When Al5N2PAs2 in R3m (R3m-ordered, unlike-pair fraction 20%) is calculated with DFT-r2SCAN, the volume is 17 Å³/atom.
We ran BEEF-vdW on ZnRuBa2O6 in Fm-3m (remark: not the ground state) and found that its volume is 14 Å³/atom.
We ran DFT-r2SCAN on InLaSrO4 in I4mm and found that its volume is 15 Å³/atom.
When Al3Ni2Nb in P4/mmm is calculated with SCAN, the volume is 13 Å³/atom.
We ran DFT-r2SCAN on MoCr5AlGa in Pmm2 (-1.2% biaxial strain in the (001) plane) and found that its volume is 12 Å³/atom.
When ordered Nb2WSi1.5Ge0.5 in Imma is calculated with PET-MAD-S 1.6 (machine-learned potential), the volume is 15 Å³/atom.
We ran DFT-PBEsol on La2AsSe in C2/c and found that its volume is 28 Å³/atom.
When CuBa in Pnma is calculated with SevenNet-l3i5 (machine-learned potential), the volume is 32 Å³/atom.
We ran mBEEF on NiSc2Mg in P4/mmm and found that its volume is 20 Å³/atom.
When HgCdOTe in P-4 (under biaxial strain of +0.75% in the (001) plane) is calculated with DFT-r2SCAN, the volume is 25 Å³/atom.
We ran optB88-vdW on InMg3N3 in P63/mmc and found that its volume is 15 Å³/atom.
When Al4InBP6 in Cm is calculated with DFT (LDA), the volume is 19 Å³/atom.
We ran SevenNet-l3i5 (machine-learned potential) on Ti2Cu3 in I4/mmm (-0.5% biaxial strain in the (001) plane) and found that its volume is 14 Å³/atom. In experiments on unstrained Ti2Cu3 (I4/mmm), the volume is 13.77 Å³/atom (diffraction).
When VMgF6 in C2/m (under biaxial strain of +2% in the (100) plane) is calculated with DFT-r2SCAN, the volume is 14 Å³/atom.
We ran DFT-r2SCAN on PbFeBa2O6 in P4/mmm and found that its volume is 14 Å³/atom.
We ran PET-OMat-S (machine-learned potential) on CuRu9Fe2 in P4/mmm and found that its volume is 13 Å³/atom.
When PbLaFeSnO6 in Pc is calculated with CAM-B3LYP (remark: not the ground state), the volume is 13 Å³/atom.
We ran rev-vdW-DF2 on gallium dibromide in C2/m and found that its volume is 32 Å³/atom.
When ZnLiTlS2 in I-4m2 is calculated with DFT-r2SCAN, the volume is 21 Å³/atom.
When face-centered cubic ruthenium is calculated with MS2, the volume is 13 Å³/atom. Experiment gives Ru (P63/mmc) a volume of 13.57 Å³/atom (diffraction).
When AlGa2 in I4/mmm is calculated with r2SCAN+SOC, the volume is 17 Å³/atom.
When Ga4NP2As in Cm (+1.5% [001] uniaxial strain) is calculated with DFT-r2SCAN, the volume is 18 Å³/atom.
We ran PET-MAD-S 1.6+D3(BJ) (machine-learned potential) on SrGaSiH in P3m1 (+2.4% biaxial strain in the (10-10) plane) and found that its volume is 19 Å³/atom. Measurements on unstrained SrGaSiH (P3m1) find a volume of 19.00 Å³/atom (diffraction).
We ran MACE-MPA-0 (machine-learned potential) on RuNiIr6 in Cmmm (under biaxial strain of -1.2% in the (001) plane) and found that its volume is 14 Å³/atom.
When Bi3Ba6N2 in I4/mmm (+2% [110] uniaxial strain) is calculated with DFT-r2SCAN, the volume is 38 Å³/atom.
We ran rev-vdW-DF2 on TiSn4S8Se2 in C2/m and found that its volume is 23 Å³/atom.
When NiRhCo4 in P-6m2 is calculated with DFT-PBEsol, the volume is 11 Å³/atom.
We ran DFT (LDA) on SnCaC2O6 in R-3 (under biaxial strain of +3% in the (0001) plane) and found that its volume is 13 Å³/atom.
When Pt2SnSSe5 in P3m1 (under biaxial strain of -3.6% in the (0001) plane) is calculated with rev-vdW-DF2, the volume is 22 Å³/atom.
When Zn3CdSiO6 in R3m is calculated with DFT-PBEsol, the volume is 11 Å³/atom.
We ran MACE-MPA-0 (machine-learned potential) on ZnRu2Nb in Fm-3m and found that its volume is 15 Å³/atom.
We ran vdW-DF2 on Ta2Co2AlAs in I-42d and found that its volume is 17 Å³/atom.